Calculated properties

[r2SCAN] Ru₂W₃C₂N₃ (space group P6̄m2): heat of formation = 0.15 eV per atom
[r2SCAN] Hf₃ZrN (space group Pm3̄m) (remark: without LO-TO splitting): highest Γ-point phonon frequency = 470 1/cm
[r2SCAN] SrPtAs₂ (space group P2/m): θ_D from the mean sound velocity = 233.4 K
[HSE06] Ca₃SiO (space group Imma): computed electronic band gap = 0.58 eV; vs experiment: band gap 0.87 eV (powder, diffuse reflectance)
[vdW-DF-C09] Zr3WN4 (space group Pmm2): electronic density of states near the Fermi level (within about 0.2 eV) = 0.389 states/eV per atom
[PBEsol] VPt (space group Pm3̄m), same cell size and shape as VRu (remark: doubtful): electronic density of states near the Fermi level (within about 0.2 eV) = 1.697 states/eV per atom, average electron speed at the Fermi level = 3.472 10⁵ m/s, spin polarization around the Fermi energy = 20.19 %
[HSE06] MgHg₂Zn₃O₆ (space group P3m1): computed electronic band gap = 0.84 eV
[PBEsol] BeCd₂ZnS₄ (space group R3m), uniaxial strain ∥ [112̄0]: -2.4% (remark: without LO-TO splitting): highest Γ-point phonon frequency = 604 1/cm